DFT results

wurtzite ZnS (space group P63mc), neutral S vacancy, 36-atom cell; r2SCAN; average outward displacement of the defect's nearest neighbors -0.256 angstrom; maximum displacement of a host atom from its unrelaxed position 0.547 angstrom
InGaTe2 (space group R-3m), (11-20) surface, 8.4 Å film; PBEsol; DOS within ~0.2 eV of E$_{F}$ 0.387 states/eV per atom
Zn4S3Se (space group Amm2), neutral Se vacancy, 48-atom cell; r2SCAN; average outward displacement of the defect's nearest neighbors -0.235 angstrom; maximum displacement of a host atom from its unrelaxed position 0.695 angstrom
PdNi3GeSi (space group P21/m), (010) surface, 3.8 Å film; LDA; work function 4.9 eV
Pd6GeSi2 (space group P31m), neutral Pd vacancy (4-fold site), 27-atom cell; PBEsol; DOS within ~0.4 eV of E$_{F}$ 0.234 states/eV per atom
rhombohedral C5 Hf2 Ti6 (space group R$\bar{3}$m, No. 166); revTPSS; DOS within ~0.4 eV of E$_{F}$ 0.475 states/eV per atom
Sr2ZrPbO6 (space group P4/mbm); PBEsol (remark: doubtful: it includes the strain energy of another functional's geometry); E$_{f}$ -2.6 eV atom⁻¹
monoclinic Ba3 Cd2 Sb4 (space group C2/m, No. 12); PBE; a 18.14 angstrom; lattice constant b 4.921 angstrom; c 7.841 angstrom; mass density 5.750 g cm⁻³; ⟨d$_{NN}$⟩ 3.138 angstrom; ∠(a, c) of the conventional cell 112.0 °; vs experimental value: a = 17.835, b = 4.867, c = 7.684 Å (120 K, X-ray diffraction, on the paper's own axes)
monoclinic Se3 Zr1 (space group P2$_{1}$/m, No. 11), lanthanum replacing zirconium ($\mathrm{La_{Zr}}$), dopant: La, 25%; r2SCAN; DOS within ~0.4 eV of E$_{F}$ 0.353 states/eV per atom
(0001)-oriented lonsdaleite-type Sn surface, 7.7 Å film with H-terminated surfaces; PET-OMAD-S (machine-learned potential); excess energy per unit surface area vs. the bulk and free H$_{2}$ molecules 0.408 J m-2
(100)-oriented orthorhombic Ir1 O4 Ti1 surface (space group Cmmm, No. 65), t$_{film}$ = 6.4 Å; LDA; work function 5.9 eV
orthorhombic Ba$_{2}$LaCu$_{3}$O$_{7}$, nitrogen replacing oxygen ($\mathrm{N_{O}}$) (site 2 of 4), dopant: N, 7.14%; PBEsol; a 3.912 angstrom; lattice constant b 3.860 angstrom; c 11.73 angstrom; ⟨d$_{NN}$⟩ (dopant site, 2-fold coordination) 1.889 angstrom; per-atom volume change ΔV/V$_{0}$ 0.665 %
Sc3Al2N5 (space group C2/m); HSE03; calculated largest energy gap near the Fermi level 1.324 eV; calculated HOMO-LUMO energy gap ΔE$_{HL}$ 1.324 eV
L11 PtPd, neutral palladium vacancy ($\mathrm{V_{Pd}}$), calculated in a cell of 32 atoms; PBEsol (remark: doubtful); DOS within ~0.4 eV of E$_{F}$ 1.519 states/eV per atom
(11$\bar{2}$0)-oriented trigonal Cd1 Hg2 S3 surface (space group P3m1, No. 156), t$_{film}$ = 8.5 Å; Stillinger-Weber (force field); E$_{surf}$ 0.7 J m-2
(0001)-oriented trigonal Al2 Mg1 surface (space group P$\bar{3}$m1, No. 164), t$_{film}$ = 21.5 Å; PBE; E$_{surf}$ 0.9 J m-2
trigonal ordered Ge$_{0.75}$Si$_{0.25}$ (space group P3m1, No. 156), neutral germanium vacancy ($\mathrm{V_{Ge}}$) (site 9 of 9), 36-atom simulation cell, Si-rich chemical potentials; PET-OMat-S (machine-learned potential); ΔE$_{f}$ 2.5 eV
orthorhombic Cl2 Cs1 F1 Pb1 (space group Cmmm, No. 65); PBEsol+D3(BJ) (remark: doubtful: it includes the strain energy of another functional's geometry); CsPbF$_{3}$–CsPbCl$_{3}$ mixing energy (Amm2 endmembers as reference) 13.36 meV/atom
tetragonal As2 Cs1 Fe2 (space group I4/mmm, No. 139), silicon replacing arsenic ($\mathrm{Si_{As}}$), 1 out of 10; PBEsol; DOS within ~0.4 eV of E$_{F}$ 0.810 states/eV per atom; spin polarization near the Fermi level -56.14 %; total spin magnetic moment of the cell 8.258 μ_B; highest spin moment of any atom 1.342 μ_B
Ir2AlGa (space group P4/mmm); PBEsol; average volume per atom 14 Å^3/atom
tetragonal Ga1 Zr2 (space group I4/mcm, No. 140), neutral gallium on the zirconium site ($\mathrm{Ga_{Zr}}$), calculated in a cell of 24 atoms; r2SCAN; DOS within ~0.4 eV of E$_{F}$ 0.866 states/eV per atom
trigonal Al1 As6 In5 (space group P3m1, No. 156), neutral arsenic vacancy ($\mathrm{V_{As}}$) (site 3 of 6), calculated in a cell of 36 atoms; LDA (remark: doubtful); total spin magnetic moment of the cell 0.211 μ_B; highest spin moment of any atom 0.011 μ_B
pyrite-type NiS$_{2}$, neutral nickel vacancy ($\mathrm{V_{Ni}}$), calculated in a cell of 24 atoms; LDA; DOS within ~0.4 eV of E$_{F}$ 0.661 states/eV per atom
monoclinic Ge2 Ni3 Ru5 Si2 (space group Pm, No. 6); PBEsol; mass density 9.810 g cm⁻³; ⟨d$_{NN}$⟩ 2.400 angstrom; a 5.063 angstrom; lattice constant b 4.031 angstrom; c 7.350 angstrom; ∠(a, c) of the conventional cell 94.84 °